{"formula": "Pd5CuP", "sg": "P4/mmm", "xc": "DFT (r2SCAN)", "density of states within about 0.2 eV of the Fermi level [states/eV per atom]": 0.463}
{"formula": "Cu2SiSe3", "sg": "Cm", "case": "Imm2 configuration", "xc": "DFT (r2SCAN)", "volume [Å³ per atom]": 20.7}
{"formula": "Sc5MnPd4", "sg": "P4/mmm", "case": "magnetic moments reversed on every other (110) plane", "xc": "PBEsol+SOC", "remark": "doubtful", "largest spin moment on one atom [μB]": 0.769, "energy relative to the ferromagnetic start [meV per Mn atom]": 79.40}
{"formula": "Ti4O5", "sg": "I4/m", "case": "+2% (001) biaxial strain", "xc": "WC", "density of states within about 0.2 eV of the Fermi level [states/eV per atom]": 0.508}
{"formula": "SiO2", "sg": "Cc", "case": "+0.75% biaxial strain in the (001) plane", "xc": "DFT (r2SCAN)", "remark": "doubtful", "hole mass (harmonic mean over directions) [m_e]": 2.245}
{"formula": "Nb2C", "sg": "P-3m1", "case": "+2.4% shear strain between [1-100] and [11-20]", "xc": "hybrid DFT (HSE06)", "density of states within about 0.2 eV of the Fermi level [states/eV per atom]": 0.230, "mean Fermi velocity [10⁵ m/s]": 3.773, "energy relative to the unstrained cell [meV/atom]": 3.191, "shear stress [GPa]": 3.286}
{"formula": "RbTaO3", "sg": "Pm-3m", "experimental value": "RbTaO3 (C2/m): volume = 16.53 Å³/atom (diffraction)", "xc": "CHGNet 0.3.0 (machine-learned potential)", "volume [Å³ per atom]": 13.5}
{"formula": "Mg3Ag4Al", "sg": "I4/mmm", "xc": "r2SCAN+SOC", "density of states within about 0.2 eV of the Fermi level [states/eV per atom]": 0.213}
{"formula": "YGaF6", "sg": "Fm-3m", "xc": "hybrid DFT (HSE06)", "bulk modulus [GPa]": 95}
{"formula": "2H delafossite silver aluminium oxide", "case": "sheared by +3.6% between the [11-20] and [1-100] axes", "xc": "WC", "remark": "doubtful", "hole mass (harmonic mean over directions) [m_e]": 1.954}
{"formula": "MoAg4", "sg": "I4/mmm", "xc": "vdW-DF-cx", "density of states within about 0.2 eV of the Fermi level [states/eV per atom]": 0.432}
{"formula": "SrIrIn", "sg": "Pnma", "xc": "hybrid DFT (HSE06)", "density of states within about 0.4 eV of the Fermi level [states/eV per atom]": 0.383}
{"formula": "Y2CuZn4Ga3", "sg": "P-4m2", "xc": "hybrid DFT (HSE06)", "computed band gap [eV]": 0.00}
{"formula": "TiPtSi", "sg": "P-62m", "xc": "SevenNet-l3i5 (machine-learned potential)", "shear modulus (Hill average) [GPa]": 64.75, "Young's modulus (Hill average) [GPa]": 173.8, "elastic constant C11 [GPa]": 257.9, "elastic constant C12 [GPa]": 140.8, "elastic constant C13 [GPa]": 147.0, "elastic constant C33 [GPa]": 259.7}
{"formula": "RbIF", "sg": "I4/mmm", "xc": "DFT (LDA)", "volume [Å³ per atom]": 27.5}
{"formula": "Zr2Mn6B", "sg": "Fm-3m", "xc": "SevenNet-0 (machine-learned potential)", "bulk modulus [GPa]": 163}
{"formula": "HfZn3AlGa2", "sg": "C2/m", "case": "ordered C2/m structure with 33% unlike-atom pairs", "xc": "PET-MAD-S 1.6 (machine-learned potential)", "formation energy [eV per atom]": -0.17}
{"formula": "PtPdSe3S", "sg": "C2/m", "case": "P-1 order with 46% unlike pairs", "xc": "PBEsol+DMFT", "remark": "doubtful: the cells may differ in a second way, such as a distortion that only some of them made, so their differences needn't come from the stated change", "computed band gap [eV]": 0.00}
{"formula": "Cu2ZnO4", "sg": "Fd-3m", "xc": "hybrid DFT (HSE06)", "largest spin moment on one atom [μB]": 1.009}
{"formula": "Mn2FePtNi8", "sg": "Cm", "xc": "PET-OMat-S (machine-learned potential)", "remark": "without LO-TO splitting", "highest zone-center phonon [cm⁻¹]": 298}
{"formula": "GaAl4N2P3", "sg": "R3m", "xc": "DFT (r2SCAN)", "formation energy [eV per atom]": -0.65}
{"formula": "Nb5Pb", "sg": "Cmmm", "xc": "BEEF-vdW", "volume [Å³ per atom]": 19.1}
{"formula": "In3Al2Sb3As2", "sg": "Cm", "case": "at 0.5 GPa", "xc": "DFT (r2SCAN)", "computed smallest direct gap [eV]": 0.549}
{"formula": "BaRhO6Br", "sg": "P312", "xc": "MACE-MPA-0 (machine-learned potential)", "elastic constant C11 [GPa]": 84.35, "elastic constant C12 [GPa]": 75.04, "elastic constant C13 [GPa]": 31.55, "elastic constant C33 [GPa]": 104.4, "elastic constant C44 [GPa]": 22.21}